Computed values

Crystal & Space group & Case & Functional & Volume [Å³ per atom] & measured \\
\hline
orthorhombic Ag$_5$CuSn$_2$ & Pmm2, No. 25 & +1.5% uniaxial strain along [100] & DFT-PBEsol & 17.6 & - \\
TiW2NbCo8 & R3m & - & MACE-MPA-0 (machine-learned potential) & 12.4 & - \\
hexagonal InBNSb & P$\bar{6}$m2, No. 187 & - & vdW-DF-cx & 19.6 & - \\
trigonal ordered Mg$_{0.25}$Zn$_{0.75}$O & P3m1, No. 156 & -1% biaxial strain in the (10-10) plane & rigid-ion Morse (force field) & 11.6 & - \\
monoclinic ordered Mg$_{0.5}$Cd$_{0.25}$Zn$_{0.25}$S & C2/m, No. 12 & - & DFT-PBEsol & 17.6 & - \\
rhombohedral ordered In$_{0.5}$Ga$_{0.5}$P$_{0.5}$As$_{0.5}$ & R3m, No. 160 & -0.5% biaxial strain in the (0001) plane & GFN1-xTB (tight binding) & 24.3 & - \\
γ''-FeN & - & +1.6% uniaxial strain along [110] & PET-OMat-S (machine-learned potential) & 9.5 & unstrained FeN (F-43m): volume 9.99 Å³/atom (diffraction) \\
tetragonal BaFe$_2$P$_2$ & I4/mmm, No. 139 & - & DFT-PBEsol & 17.2 & volume 18.35 Å³/atom (diffraction) \\
hexagonal Zr$_6$NiTe$_2$ & P$\bar{6}$2m, No. 189 & +1.2% biaxial strain in the (0001) plane & SevenNet-0 (machine-learned potential) & 21.6 & - \\
monoclinic RbH$_2$PO$_4$ & P2$_1$/m, No. 11 & - & DFT-PBE & 14.1 & volume 13.58 Å³/atom (diffraction) \\
trigonal LaAlY$_2$O$_6$ & P3m1, No. 156 & - & DFT-PBE & 13.3 & - \\
trigonal TiSiO$_4$ & P$\bar{3}$m1, No. 164 & - & RPBE & 20.9 & - \\